DFT results

Formula & Symmetry & System & Method & Remark & Result & measured \\
\hline
hexagonal PdAu₃(101̄0) slab & P6₃/mmc & 9.8 Å film & r2SCAN+SOC & doubtful: it includes the strain energy of another functional's geometry & γ_surf 1.06 J/m2 & - \\
Zr₂TiZn₃ & - & (101) surface slab, about 12 Å thick ({310} on the underlying cubic axes), with Mg for the outermost Zn & PBEsol & doubtful: the cells may be in different spin or electronic states, so their differences needn't come from the stated change & electronic DOS in a window of about ±0.2 eV centered on the Fermi energy 0.759 states/eV per atom & - \\
hexagonal TiNb₂C(101̄0) slab & P6₃/mmc & 8.0 Å film & HISS & doubtful: it includes the strain energy of another functional's geometry & γ_surf 2.84 J/m2 & - \\
CuSO₄ & - & N atom occupying an O lattice site (1-fold site) in a sheet, 1 in 16 & HSE06 & not the ground state & theoretical largest eigenvalue gap in the neighborhood of the Fermi level 2.869 eV; theoretical energy of the lowest unoccupied state relative to the highest occupied state 1.305 eV; total spin moment per cell 3 μ_B; maximum spin magnetic moment on a single atom 0.737 μ_B & - \\
monoclinic Hf₃Zr₂C₃N₂ & Cm & P atom occupying a C lattice site (site 3 of 3), 1 in 9 & r²SCAN & - & ΔE_sub 1.13 eV & - \\
tetragonal ZrPd₅Ag₂(100) slab & I4/mmm & 4.0 Å film & HSE12 & doubtful: it includes the strain energy of another functional's geometry & γ_surf 1.45 J/m2 & - \\
tetragonal LaZn₃Si & I4mm & neutral La-on-Zn antisite defect (4-fold site), 25-atom cell & HSE06 & - & electronic DOS in a window of about ±0.4 eV centered on the Fermi energy 0.257 states/eV per atom & - \\
Fe3Ge2 & R-3m & (10-11) surface, 8.3 Å film & r²SCAN & doubtful & γ_surf 1.42 J/m2 & - \\
tetragonal CdSb₂ & I4₁22 & Te atom occupying a Sb lattice site, 1 in 16 & r²SCAN & - & ΔE_sub 0.14 eV & - \\
CsKPt2O4 & Amm2 & - & MACE-MPA-0 (machine-learned potential) & doubtful: it relaxed to a cell whose proportions differ from the given one's by over 8% & atomic volume 22.3 Å3/atom & - \\
rhombohedral GeSe & R3̄m & two-dimensional (2D) nanosheet, 2 layers & LDA & - & theoretical smallest direct gap 1.004 eV & GeSe (Pnma): smallest direct gap 1.52 eV (nanostructure, 4 layers, diffuse reflectance) \\
monoclinic Sn₂Sb₂Te₅ & Cm & - & r²SCAN & - & theoretical energy of the lowest unoccupied state relative to the highest occupied state 0.000 eV & - \\